Relaxed structures from a DFT study of Cl on Sb's site in GaSb (F-43m)

They can include metastable forms and reference structures, such as a clean host or a free molecule. Learned potentials proposed many of the starting structures, and made any amorphous part.

A periodic cell (ClGa27Sb26, charge +2), relaxed in r2SCAN+rVV10:
54
Lattice="9.157 0 -9.157 0 9.157 -9.157 9.157 9.157 0" pbc="T T T"
Cl 10.665 10.439 -16.808
Sb 13.776 13.766 -16.729
Sb 16.799 16.783 -16.74
Sb 10.638 7.621 -13.743
Sb 7.611 10.644 -13.714
Sb 13.738 10.727 -13.734
Sb 16.784 13.748 -13.729
Sb 10.742 13.766 -13.695
Sb 13.746 16.796 -13.728
Ga 6.107 6.116 -12.208
Ga 9.172 9.164 -12.182
Ga 12.211 12.199 -12.168
Sb 10.629 4.602 -10.725
Sb 7.628 7.638 -10.69
Sb 13.731 7.637 -10.678
Sb 4.599 10.642 -10.707
Sb 10.687 10.68 -10.666
Sb 16.796 10.72 -10.678
Sb 7.639 13.735 -10.675
Sb 13.745 13.748 -10.688
Sb 10.73 16.781 -10.675
Ga 9.159 6.14 -9.159
Ga 12.207 9.151 -9.155
Ga 9.153 12.201 -9.162
Ga 15.224 12.192 -9.16
Ga 6.132 9.164 -9.148
Ga 12.197 15.218 -9.148
Sb 7.593 4.601 -7.689
Sb 4.574 7.621 -7.681
Sb 10.683 7.637 -7.632
Sb 7.646 10.679 -7.631
Sb 13.72 10.678 -7.634
Sb 10.684 13.701 -7.631
Ga 3.058 3.044 -6.102
Ga 6.093 6.123 -6.09
Ga 12.211 6.146 -6.103
Ga 9.16 9.152 -6.111
Ga 15.237 9.165 -6.118
Ga 6.146 12.198 -6.104
Ga 9.169 15.217 -6.117
Ga 3.12 9.073 -6.039
Ga 8.974 3.259 -5.917
Sb 4.571 4.579 -4.588
Sb 7.638 7.636 -4.587
Sb 10.681 10.678 -4.598
Ga 6.104 3.086 -3.053
Ga 3.071 6.125 -3.066
Ga 6.109 9.136 -3.051
Ga 12.196 9.163 -3.082
Ga 9.157 12.193 -3.093
Ga 9.139 6.126 -3.037
Ga 3.241 3.259 -0.187
Ga 6.122 6.127 -0.017
Ga 9.114 9.088 -0.046

A periodic cell (ClGa27Sb26), relaxed in r2SCAN+rVV10 with forces of up to 0.16 eV/Å left:
54
Lattice="9.157 0 -9.157 0 9.157 -9.157 9.157 9.157 0" pbc="T T T"
Cl 10.615 10.366 -16.817
Sb 13.719 13.753 -16.804
Sb 16.775 16.77 -16.742
Ga 15.252 12.234 -15.282
Ga 12.231 15.289 -15.25
Ga 6.12 9.191 -15.23
Sb 7.667 10.743 -13.757
Sb 13.711 10.704 -13.766
Sb 10.677 13.759 -13.754
Sb 10.647 7.63 -13.728
Sb 16.785 13.722 -13.722
Sb 13.751 16.811 -13.721
Ga 9.183 3.073 -12.187
Ga 6.113 6.113 -12.206
Ga 3.087 9.192 -12.193
Ga 9.141 9.196 -12.213
Ga 15.261 9.174 -12.213
Ga 12.195 12.234 -12.224
Sb 10.699 4.606 -10.661
Sb 13.735 7.643 -10.69
Sb 7.628 7.66 -10.692
Sb 10.694 10.693 -10.687
Sb 16.812 10.698 -10.658
Sb 7.634 13.741 -10.686
Sb 13.752 13.723 -10.69
Sb 10.728 16.774 -10.694
Sb 4.558 10.749 -10.649
Ga 9.153 6.142 -9.166
Ga 6.105 9.2 -9.182
Ga 12.214 9.167 -9.154
Ga 9.155 12.207 -9.165
Ga 12.218 15.228 -9.158
Ga 9.123 18.199 -9.187
Ga 12.148 3.047 -9.107
Ga 6.125 3.071 -9.133
Sb 4.591 7.633 -7.677
Sb 7.654 4.606 -7.623
Sb 10.692 7.643 -7.625
Sb 7.633 10.693 -7.624
Sb 13.749 10.686 -7.629
Sb 10.688 13.715 -7.629
Ga 9.195 3.062 -6.153
Ga 6.09 6.12 -6.104
Ga 3.074 9.058 -6.088
Ga 9.163 9.167 -6.102
Ga 12.215 12.196 -6.099
Ga 9.16 15.228 -6.097
Sb 4.572 4.589 -4.589
Sb 7.626 7.643 -4.583
Sb 10.685 10.686 -4.564
Ga 6.1 3.076 -3.062
Ga 3.058 6.12 -3.068
Ga 9.147 6.122 -3.05
Ga 6.112 6.119 -0.015

A periodic cell (ClGa27Sb26, charge -1, atomic moments summing to 0.5 μB), relaxed in r2SCAN+rVV10:
54
Lattice="9.157 0 -9.157 0 9.157 -9.157 9.157 9.157 0" pbc="T T T"
Ga 9.74 9.176 -17.737
Sb 13.865 13.832 -16.742
Sb 16.887 16.786 -16.74
Cl 10.842 11.948 -16.638
Ga 11.615 9.157 -15.853
Ga 15.285 18.274 -15.275
Ga 18.24 15.124 -15.195
Ga 12.226 15.279 -15.248
Sb 13.492 10.426 -13.983
Sb 10.635 7.608 -13.825
Sb 7.652 10.678 -13.755
Sb 16.737 13.552 -13.704
Sb 13.769 16.776 -13.706
Sb 10.735 13.826 -13.61
Ga 12.232 12.053 -12.313
Ga 9.155 9.094 -12.233
Ga 15.249 9.269 -12.223
Ga 15.253 15.147 -12.219
Ga 12.201 18.269 -12.186
Ga 9.163 15.341 -12.126
Sb 10.625 4.634 -10.788
Sb 7.588 7.596 -10.722
Sb 13.757 7.636 -10.712
Sb 10.667 10.64 -10.703
Sb 4.565 10.68 -10.669
Sb 13.77 13.55 -10.733
Sb 7.641 13.736 -10.677
Sb 10.736 16.778 -10.585
Sb 17.006 10.433 -10.464
Ga 12.377 3.385 -9.307
Ga 9.143 6.115 -9.174
Ga 6.082 9.1 -9.155
Ga 12.214 9.123 -9.173
Ga 15.347 12.053 -9.194
Ga 9.161 12.179 -9.159
Ga 12.282 15.123 -9.227
Ga 6.195 15.346 -9.159
Sb 7.531 4.632 -7.692
Sb 4.491 7.613 -7.675
Sb 10.68 7.612 -7.635
Sb 7.617 10.644 -7.648
Sb 13.736 10.646 -7.627
Sb 10.681 13.71 -7.634
Ga 6.044 6.162 -6.112
Ga 9.142 9.123 -6.099
Ga 6.001 12.055 -6.087
Ga 12.201 12.181 -6.105
Ga 9.014 3.381 -5.943
Sb 4.57 4.575 -4.59
Sb 7.605 7.635 -4.556
Sb 10.684 10.644 -4.57
Ga 6.109 3.054 -3.056
Ga 3.047 6.162 -3.118
Ga 9.116 12.057 -2.966

A periodic cell (ClGa27Sb26, charge -1, atomic moments summing to 0.5 μB), relaxed in r2SCAN+rVV10:
54
Lattice="9.157 0 -9.157 0 9.157 -9.157 9.157 9.157 0" pbc="T T T"
Cl 10.593 11.924 -16.882
Sb 13.848 13.801 -16.733
Sb 16.888 16.768 -16.738
Ga 11.632 9.163 -15.841
Ga 15.294 18.264 -15.27
Ga 12.232 15.278 -15.246
Sb 13.502 10.424 -13.983
Sb 10.652 7.605 -13.826
Sb 7.663 10.67 -13.752
Sb 16.753 13.545 -13.697
Sb 13.787 16.76 -13.702
Sb 10.751 13.801 -13.627
Ga 12.254 12.051 -12.308
Ga 9.177 9.091 -12.23
Ga 15.263 9.264 -12.216
Ga 6.121 12.197 -12.205
Ga 15.275 15.142 -12.209
Ga 12.22 18.255 -12.186
Ga 9.174 15.325 -12.137
Sb 10.639 4.643 -10.807
Sb 7.608 7.595 -10.715
Sb 13.766 7.63 -10.711
Sb 10.685 10.64 -10.7
Sb 4.575 10.669 -10.66
Sb 13.788 13.545 -10.726
Sb 7.652 13.728 -10.673
Sb 10.752 16.761 -10.59
Sb 17.021 10.416 -10.462
Ga 9.154 6.101 -9.17
Ga 12.228 9.12 -9.169
Ga 15.37 12.046 -9.192
Ga 9.175 12.175 -9.155
Ga 12.301 15.117 -9.22
Ga 6.184 15.324 -9.154
Ga 6.097 9.094 -9.144
Ga 0.604 9.148 -8.568
Sb 7.518 4.646 -7.682
Sb 4.497 7.616 -7.666
Sb 10.689 7.608 -7.636
Sb 7.632 10.642 -7.641
Sb 13.755 10.641 -7.627
Sb 10.694 13.707 -7.63
Ga 6.04 6.166 -6.103
Ga 9.157 9.12 -6.094
Ga 6.017 12.051 -6.078
Ga 12.217 12.175 -6.107
Ga 9.096 15.12 -6.032
Ga 9.009 3.379 -5.948
Sb 4.583 4.564 -4.586
Sb 7.615 7.631 -4.553
Sb 10.705 10.636 -4.566
Ga 3.062 6.159 -3.126
Ga 9.132 12.045 -2.961
Ga 3.215 3.375 -0.159

A periodic cell (ClGa64Sb63, charge -1, atomic moments summing to 0.6 μB), relaxed in r2SCAN+rVV10:
128
Lattice="-12.2093 0 12.2093 0 12.2093 12.2093 -12.2093 12.2093 0" pbc="T T T"
Ga -11.625 12.198 0.582
Ga -9.726 12.203 2.486
Ga -6.157 9.191 3.039
Ga -3.124 6.174 3.053
Sb -10.699 10.667 4.506
Sb -13.699 13.719 4.537
Sb -4.582 4.581 4.575
Sb -7.639 7.627 4.571
Ga -3.029 3.05 6.081
Ga -6.104 6.111 6.106
Ga -9.173 9.19 6.053
Ga -18.304 12.199 6.113
Ga -12.188 12.164 6.075
Sb -7.634 4.582 7.627
Sb -10.706 7.667 7.576
Sb -4.583 7.654 7.627
Sb -13.756 10.678 7.604
Sb -7.637 10.702 7.584
Sb -10.693 13.725 7.605
Sb -16.789 13.754 7.629
Sb -13.736 16.796 7.631
Ga -9.157 6.173 9.085
Ga -12.23 9.155 9.137
Ga -6.104 9.203 9.141
Ga -15.275 12.199 9.145
Ga -9.166 12.197 9.133
Ga -12.211 15.247 9.143
Ga -6.109 15.242 9.131
Ga -9.167 18.263 9.106
Ga -6.128 3.05 9.18
Ga -3.057 6.119 9.153
Sb -10.734 4.669 10.565
Sb -13.76 7.633 10.659
Sb -7.625 7.654 10.664
Sb -16.814 10.678 10.664
Sb -10.694 10.678 10.668
Sb -4.552 10.71 10.671
Sb -19.881 13.719 10.72
Sb -13.746 13.727 10.673
Sb -7.639 13.723 10.669
Sb -16.787 16.796 10.682
Sb -10.692 16.778 10.674
Sb -13.735 19.85 10.684
Ga -9.011 3.387 12.045
Ga -12.221 6.13 12.197
Ga -6.053 6.17 12.198
Ga -15.282 9.156 12.191
Ga -9.16 9.161 12.201
Ga -3.014 9.206 12.209
Ga -18.342 12.165 12.232
Ga -12.216 12.199 12.202
Ga -6.099 12.206 12.2
Ga -15.274 15.248 12.208
Ga -9.159 15.248 12.197
Ga -6.066 18.247 12.198
Ga -12.21 18.312 12.209
Sb -13.853 4.67 13.686
Sb -10.688 7.638 13.73
Sb -16.843 7.668 13.714
Sb -19.912 10.67 13.722
Sb -13.749 10.678 13.726
Sb -7.632 10.688 13.73
Sb -16.812 13.725 13.727
Sb -10.689 13.731 13.729
Sb -4.565 13.722 13.735
Cl -22.965 14.994 13.664
Sb -13.745 16.778 13.728
Sb -7.631 16.77 13.733
Sb -10.686 19.84 13.732
Sb -16.756 19.889 13.739
Sb -13.668 22.883 13.745
Sb -19.748 16.874 13.774
Ga -15.24 24.378 15.234
Ga -9.154 6.138 15.266
Ga -12.217 9.16 15.26
Ga -6.1 9.171 15.266
Ga -15.284 12.197 15.254
Ga -9.16 12.207 15.259
Ga -18.404 15.154 15.29
Ga -12.221 15.248 15.26
Ga -6.099 15.245 15.256
Ga -15.315 18.261 15.251
Ga -9.167 18.304 15.252
Ga -12.27 21.288 15.317
Ga -12.373 3.387 15.408
Sb -20.11 13.557 16.518
Sb -13.755 7.654 16.795
Sb -16.833 10.703 16.783
Sb -10.688 10.687 16.787
Sb -13.748 13.723 16.781
Sb -7.625 13.723 16.794
Sb -16.844 16.724 16.766
Sb -10.684 16.769 16.788
Sb -13.773 19.735 16.812
Sb -19.829 19.855 16.798
Sb -16.77 22.889 16.798
Sb -22.854 16.874 16.881
Ga -18.426 12.291 18.202
Ga -21.337 15.155 18.225
Ga -15.277 9.203 18.316
Ga -9.152 9.171 18.319
Ga -12.218 12.205 18.321
Ga -15.287 15.242 18.31
Ga -9.161 15.245 18.32
Ga -12.221 18.248 18.348
Ga -18.326 18.276 18.302
Ga -15.268 21.317 18.309
Ga -12.22 6.17 18.366
Sb -16.802 13.695 19.826
Sb -19.862 16.725 19.785
Sb -16.792 19.795 19.835
Sb -13.747 10.71 19.869
Sb -10.682 13.721 19.855
Sb -13.732 16.711 19.878
Sb -22.888 19.888 19.873
Sb -19.828 22.889 19.858
Ga -12.208 9.205 21.405
Ga -12.254 15.146 21.443
Ga -15.265 18.261 21.362
Ga -18.316 21.317 21.36
Ga -21.392 24.376 21.388
Ga -15.173 12.302 21.456
Sb -16.748 16.709 22.894
Sb -19.813 19.735 22.857
Sb -22.88 22.88 22.96
Sb -13.475 13.543 23.153
Ga -15.183 15.147 24.375
Ga -21.308 21.288 24.36
